Computed values

- bixbyite indium(III) oxide in Ia-3: SevenNet-0 (machine-learned potential) volume 13.7 Å³ per atom [expt.: volume 12.94 Å³/atom (diffraction)]
- zinc-blende BeS in F-43m: r²SCAN mean electron effective mass 0.36 electron masses